Simulation summary

formula  space group  theory  remark  result  experimental value
MgCdO2  R-3m  r²SCAN  -  volumetric mass density 6.27 g/cm³; energy above the convex hull of competing phases 59 meV/atom; cohesive energy (E_coh) 4.17 eV atom⁻¹  -
CuLaTeSe  P3m1, no. 156  r²SCAN  -  heat of formation -1.3 eV atom⁻¹  -
BiOBr2  C2/m  r2SCAN+D4  -  heat of formation -0.9 eV atom⁻¹  -
KTh2V3O12  C2/c  r²SCAN  -  atomic volume 13 Å^3/atom  -
CsCuHfSe3  Cmcm  HSE06  -  theoretical band gap Eg 1.1 eV  band gap 1.2 eV (powder, diffuse reflectance)
MgBaS₂  Cmc2₁, no. 36  DD-r2SCANH with spin-orbit coupling  -  theoretical band gap Eg 4.1 eV  -
AcB₂C₂  P4/mbm, no. 127  PBEsol, Reuss's bound at 300 K  -  PBEsol Reuss bulk modulus KR at 300 K 148 GPa  -
Sc2Mg  P6/mmm  r²SCAN  -  atomic volume 23 Å^3/atom  -
ordered Zr₀.₅Ti₀.₅Al₃  Fm-3m, no. 225  r²SCAN  -  atomic volume 16 Å^3/atom  -
germanium ditelluride (GeTe₂)  I-42d, no. 122  HSE06  -  theoretical min. direct gap 1.59 eV  -
HoCu3I6  Pmn21  HSE06  4f levels left out  theoretical min. direct gap 2.95 eV  -
Cd₃Yb  P6₃/mmc, no. 194  BEEF-vdW  -  heat of formation -0.2 eV atom⁻¹  -